Simulation summary

NaCl-type stannous selenide, -4.5% uniaxial strain along [111], other dimensions held; PET-OMat-S (machine-learned potential) (remark: without LO-TO splitting); highest phonon wavenumber at q = 0 (without LO–TO splitting) 54 cm^-1
Ir1 Li1 S2 (space group No. 194); r²SCAN; calculated lowest direct band-gap energy E_dir 1.197 eV
BaMn2Pb2 (space group Fmmm); optB88-vdW; magnetization M 1.49 μB/atom
La3 S12 Sc4 Y1 (space group No. 6); r²SCAN; orientationally averaged effective hole mass (harmonic average) 0.500 m₀
PdAgC4N4 (space group Cmcm); mTASK; DOS within ~0.4 eV of E_F 0.258 states/eV per atom
monoclinic zirconium(IV) molybdate (space group No. 15); r²SCAN; ε_s 13.6
TaRuAl (space group I4mm); PBEsol; elastic tensor component C13 163.9 GPa; elastic tensor component C33 247.8 GPa; elastic tensor component C44 107.2 GPa; orientationally averaged unscreened plasma frequency 2.827 eV; basal-plane Drude plasma energy ħω_p 2.573 eV; Drude plasma frequency for light polarized along c 3.276 eV
BaPbO3 (space group R-3); PBEsol; volume 17.3 A^3/atom [expt.: BaPbO3 (C2/m): volume = 15.47 Å³/atom (diffraction)]
A15 Cr3Pt, at 1.5 GPa; HSE06 (remark: doubtful: the run may have ended in a false, metastable or unconverged electronic or spin state; without LO-TO splitting); highest phonon wavenumber at q = 0 (without LO–TO splitting) 249 cm^-1
Cu1 Ge2 La1 Zn1 (space group No. 119); PBEsol; calculated E_g 0.00 eV
Na1 Nb1 S3 (space group No. 38); optB88-vdW (remark: doubtful: it includes the strain energy of another functional's geometry); ΔH_f -1.04 eV/atom
Li2Mg2SbBi (space group P4mm); PBEsol+D3; volume 23.7 A^3/atom
Zn2Cd2STe3 (space group C2); AM05; mixing enthalpy with respect to I-42m Zn4STe3 and I-42m Cd4STe3 3.791 meV atom⁻¹
Mo5 Pt2 Ta1 (space group No. 115); PET-OMat-S (machine-learned potential); ΔH_f -0.19 eV/atom
O8 Sb1 V1 Y2 (space group No. 119); r²SCAN; orientationally averaged effective hole mass (harmonic average) 4.164 m₀
carborundum (SiC) (space group No. 65), -0.8% biaxial strain in the (001) plane; GFN1-xTB (tight binding); total energy per atom referenced to zero strain 1.477 meV atom⁻¹; ⟨σ_∥⟩ (tension positive) -1.954 GPa